Volume: calculated and measured

C6H2N2S2 (P-1). Calculations give 13.34 Å³/atom with r2SCAN+rVV10. Measurements give 14.27 Å³/atom (296 K, diffraction).

juangodoyite (Na2CuC2O6) (P21/c). Calculations give 12.21 Å³/atom with DFT (PBE) and 12.19 Å³/atom with SevenNet-0 (machine-learned potential). Experiment gives 11.52 Å³/atom (120 K, diffraction) and 11.61 Å³/atom (diffraction).

C12H12Cl4N2Pt (P-1). Calculations give 11.45 Å³/atom with r2SCAN+D3(BJ), 11.41 Å³/atom with PET-OMat-S+D3(BJ) (machine-learned potential), 11.3 Å³/atom with r2SCAN+rVV10 and 11.56 Å³/atom with rVV10. Experiment gives 11.68 Å³/atom (173 K, diffraction).

AgAlO2 (P63/mmc). Calculations give 10.87 Å³/atom with SCAN+rVV10, 11.03 Å³/atom with HSE06 hybrid DFT, 10.96 Å³/atom with DFT (PBEsol), 11.38 Å³/atom with DFT (PBE), 11 Å³/atom with r2SCAN meta-GGA, 10.65 Å³/atom with DFT-LDA, 11.01 Å³/atom with r2SCAN+U and 11.52 Å³/atom with MACE-MPA-0 (machine-learned potential). In the lab it is 11.09 Å³/atom (diffraction).

Sm2Tl (P63/mmc). Calculations give 30.23 Å³/atom with DFT (PBE). Measurements give 29.01 Å³/atom (diffraction) and 29.11 Å³/atom (diffraction).

C6H8ClNO2 (P21/c). Calculations give 9.64 Å³/atom with r2SCAN+rVV10. Experiment gives 10.25 Å³/atom (291 K, diffraction).

Cs3AlF6 (Fm-3m). Calculations give 19.56 Å³/atom with DFT (PBEsol), 20.3 Å³/atom with HSE06 hybrid DFT, 19.79 Å³/atom with PET-MAD-S 1.6 (machine-learned potential), 19.84 Å³/atom with r2SCAN meta-GGA, 19.53 Å³/atom with WC, 20.3 Å³/atom with PBE0, 19.33 Å³/atom with SCAN+rVV10 and 20.91 Å³/atom with DFT (PBE). Measurements give 20.26 Å³/atom (diffraction).

C2H4B2O2 (C2/c). Calculations give 11.39 Å³/atom with r2SCAN+rVV10. Measurements give 12.36 Å³/atom (diffraction).

SrPt6P2 (Pa-3). Calculations give 17.16 Å³/atom with r2SCAN meta-GGA. Measurements give 16.90 Å³/atom (296 K, diffraction).

C10H7F2N3O (P-1). Calculations give 9.914 Å³/atom with rVV10, 10.17 Å³/atom with HSE06+D3, 9.914 Å³/atom with r2SCAN+D3(BJ), 9.749 Å³/atom with r2SCAN+rVV10 and 10.24 Å³/atom with SevenNet-0+D3(BJ) (machine-learned potential). In the lab it is 10.66 Å³/atom (294 K, diffraction).

C6H7N3 (P21/c). Calculations give 9.63 Å³/atom with r2SCAN+rVV10. In the lab it is 9.64 Å³/atom (173 K, diffraction) and 10.56 Å³/atom (293 K, diffraction).

NH4(HF)4F (I41/a). Calculations give 9.06 Å³/atom with r2SCAN+rVV10. Experiment gives 9.95 Å³/atom (diffraction).